First-principles data

Crystal, Space group, System, expt., Theory, Atomic volume [A^3/atom]
Sr2SnO4, P42/ncm, +3.6% biaxial strain in the (001) plane, -, rigid-ion Morse (force field), 15.7
Cd2GaFe3, No. 123, -, -, r2SCAN, 15.0
Mo8Nb2Ta, No. 12, under biaxial strain of -1% in the (001) plane, -, r2SCAN, 16.1
Al2Cr3NbC2, No. 156, -, -, r²SCAN+rVV10, 11.8
ZnPd2Ag, No. 225, initial space group: Fm-3m, -, optB88-vdW, 15.7
SnAg3Ni12, No. 123, -, -, MACE-MPA-0 (machine-learned potential), 12.7
TaSiC2, No. 156, under biaxial strain of -1.6% in the (0001) plane, -, PBEsol, 11.9
rock-salt CdS, Fm-3m, -3% biaxial strain in the (110) plane, unstrained CdS (F-43m): volume 24.81 Å³/atom (diffraction), r2SCAN, 19.7
Al2Co3Si, No. 164, -, -, PBEsol, 10.9
Cd2GeSe4, No. 82, -, -, PBEsol, 25.9
C7H8Se, P21, at 2 GPa, -, r²SCAN+D3(BJ)+SOC, 9.2
Ru2MoTi3, No. 123, -, -, r²SCAN+rVV10, 14.8